Calculated properties

DFT-PBEsol gives a (001)-oriented surface of In2BiTe (indium bismuth telluride) (space group Cmcm, orthorhombic) (thickness t = 15.3 Å) a surface energy per unit area of 0.27 J m⁻².

DFT-r2SCAN gives Hf substituting for Nb (next to 1 C and 5 N) in Ti5Nb3C2N6 (space group Pm) (1 in 6) a cell length a of 5.319 Å, a unit-cell parameter b of 3.068 Å, a cell length c of 10.15 Å, an average nearest-neighbor distance at the 6-coordinate dopant site of 2.206 Å and a change in average atomic volume of 0.653 %.

HSE03 gives a (110)-oriented surface of In-Al compound InAl5 (space group P4/mmm, tetragonal) (thickness t = 4.2 Å) (remark: doubtful) a mean density of states in a window of roughly ±0.2 eV centred on EF of 0.491 states/eV per atom.

DFT-PBEsol predicts that a neutral vacant Cl site (Va_Cl) in RbCaCl3 (rubidium calcium chloride) (space group R3c, rhombohedral) (30-atom cell, μi = μi(pure element)) has a formation energy E_f of 4.41 eV.

DFT-HSE06 predicts that substitutional In on the Al site (In_Al) (site 1 of 2) in Ga3AlN3As (space group Cm, monoclinic) (1 out of 4) (remark: doubtful: it includes the strain energy of another functional's geometry) has a ΔE_sub of 2.44 eV.

PET-OMat-S (machine-learned potential) gives the Mo-Ni-Au compound MoNiAu2 (space group P4mm, tetragonal) a V/N of 15.5 Å3/atom.

MACE-MPA-0 (machine-learned potential) gives substitutional As on the Ge site (As_Ge) in La5Rh2Ge (lanthanum rhodium germanide) (space group Fmmm, orthorhombic) (1 out of 4) a ΔE_sub of -0.99 eV.

DFT-PBEsol predicts that ZrFe6Ge6 (zirconium iron germanide) (space group P6/mmm, hexagonal) (remark: not the ground state) has a mean density of states in a window of roughly ±0.4 eV centred on EF of 0.989 states/eV per atom, a spin polarisation near the Fermi level of -38.96 % and a largest atomic spin magnetic moment of 1.367 Bohr magnetons. When it is measured, the ordered moment is 1.96 μB (for Fe, 2 K, powder neutron diffraction).

B3LYP gives tetragonal PbTiO3 (space group P4mm) (remark: doubtful: it relaxed to a cell whose proportions differ from the given one's by over 8%) a calculated maximum bandgap in the neighbourhood of the Fermi energy of 3.767 eV and a calculated E_gap (HOMO-LUMO) of 3.767 eV.

DFT-PBEsol predicts that substitutional O on the N site (O_N) in Co3CdN (cobalt cadmium nitride) (space group Pm-3m, cubic) (1 out of 7) has a mean density of states in a window of roughly ±0.4 eV centred on EF of 1.021 states/eV per atom, a spin polarisation near the Fermi level of -46.24 %, a total magnetic moment per cell of 21.57 Bohr magnetons and a largest atomic spin magnetic moment of 1.063 Bohr magnetons.

DFT-HSE06 predicts that a neutral vacant Y site (Va_Y) (next to 3 As and 3 Bi) in Y6As2SbBi3 (space group P-1, triclinic) (36-atom cell, μi = μi(pure element)) (remark: doubtful: it includes the strain energy of another functional's geometry) has a formation energy E_f of 5.12 eV.

DFT-HSE06 predicts that substitutional Na on the Cu site (Na_Cu) in Cu2CdSnTe4 (copper cadmium tin telluride) (space group I-42m, tetragonal) (1 out of 8) (remark: doubtful: it includes the strain energy of another functional's geometry) has a ΔE_sub of -0.68 eV.